DFT results

PBEsol predicts that alpha-trisilicon tetranitride (space group P31c, trigonal) ((0001) in-plane biaxial strain of -0.5%) has a directional harmonic mean hole mass ⟨1/m_h*⟩⁻¹ of 1.394 m_0, a strain energy E_s of 0.845 meV per atom and an average in-plane normal stress (+ tensile, − compressive) of -2.400 GPa.
PBE gives zinc germanium dinitride (space group P3m1, trigonal) ((10-10) in-plane biaxial strain of +2.4%) an average volume per atom of 12.4 A^3/atom. Experimentally, unstrained ZnGeN2 (Pna21) has a volume of 11.40 Å³/atom (diffraction).
PBE predicts that LaI3 (space group P63/m) has a static k value of 11.2.
PBE gives PbBaZr2O6 (space group P4/mmm) a calculated minimum direct energy gap of 3.544 eV.